## monoclinic ordered In0.5Ga0.5Se0.75Te0.25 [Cm], +1% equibiaxial strain in (100)
PBE+D3(BJ) results
calculated smallest direct gap: 0.207 eV

## monoclinic B6N5P [Cm], -1% equibiaxial strain in (010)
HSE06@PBE results
calculated smallest direct gap: 3.206 eV

## trigonal ordered In0.5Ga0.5N [P3m1], under uniaxial strain of -1% in the [11-20] direction
HSE06@PBE results
calculated smallest direct gap: 1.328 eV
measured: In0.5Ga0.5N (alloy, wurtzite, P63mc): band gap 1.75 eV (film, 295 K, optical absorption)

## Na3As-type sodium antimonide
GW (G₀W₀@PBE) results
calculated smallest direct gap: 1.018 eV
measured: band gap 1.1 eV (hexagonal, n-type photocathode)

## In5GaSe6, 2D form
HSE06@PBE results
calculated smallest direct gap: 2.203 eV

## hexagonal ordered GaTe0.5Se0.5 [P-6m2], at p = 4 GPa
HSE06 hybrid DFT results
calculated smallest direct gap: 1.138 eV
measured: GaTe0.5Se0.5 (alloy, monoclinic, C2/m): band gap 1.8 eV (nanostructure, photoluminescence)

## ScSbSTe2, 2D form
HSEsol results
remark: doubtful: the step to a band edge, which was taken from another method's bands, may not hold here
calculated smallest direct gap: 0.807 eV

## orthorhombic copper zinc silicon sulfide
DFT (PBE) results
calculated smallest direct gap: 1.692 eV
measured: smallest direct gap 3.32 eV (wurtz-stannite, 300 K)

## rhombohedral ordered CdSe0.5Te0.5 [R3m], +2.4% equibiaxial strain in (0001)
HSEsol results
calculated smallest direct gap: 0.900 eV

## RuIn3 [P42/mnm], +3% uniaxial strain along [110], other dimensions held
HSE06@PBE results
calculated smallest direct gap: 0.925 eV

## rutile zinc fluoride [P4_2/mnm], +2.4% equibiaxial strain in (001), other strain components zero
PBE0@PBE results
calculated smallest direct gap: 6.875 eV
measured: unstrained ZnF2 (P42/mnm): band gap 7.0 eV

## β-yttrium disilicate [C2/m]
GW (G₀W₀@PBE) results
calculated smallest direct gap: 6.874 eV

## monoclinic GaAlO3 [Cm], +1% equibiaxial strain in (100)
revPBE+D3(BJ) results
calculated smallest direct gap: 3.079 eV
measured: GaAlO3 (alloy, R-3c): band gap 6.45 eV (film, XPS energy-loss onset)

## rhombohedral silver aluminate (AgAlO2) [R-3m]
rSCAN results
calculated smallest direct gap: 2.424 eV

## orthorhombic LuGaPAs [Pmm2]
DFT (PBEsol) results
remark: doubtful: the gap is so narrow that the bands may be crossed or inverted
calculated smallest direct gap: 0.635 eV

## rhombohedral ordered ZnSn0.5Ge0.5O3 [R3], -1.5% equibiaxial strain in (10-10)
revPBE+D3(BJ) results
calculated smallest direct gap: 1.445 eV